First-principles data

At the DFT (LDA) level, HfCoNiSi2 (I-4m2) (+1.5% biaxial strain in the (100) plane) shows a net moment of 0.00 μB/atom. According to DFT-PBE, L12 Fe3Pt (Pm-3m) has a net moment of 2.18 μB/atom. In the lab, Fe0.75Pt0.25 (alloy, Fm-3m) shows a saturation moment per atom of 2.02 μB (experiment). According to rSCAN, Li2Mn3NbO8 (C2/m) has a net moment of 0.29 μB/atom. At the DFT-PBE level, FeNiO2 (C2/m) shows a net moment of 0.00 μB/atom.